Ba(SH)2 (space group P-3m1) by r²SCAN+rVV10 => atomic volume 24.6 A^3/atom
P2S8Zn3 (space group P-4n2, no. 118) by HSE06 hybrid DFT => atomic volume 21.9 A^3/atom; vs measured: volume 21.31 Å³/atom (diffraction)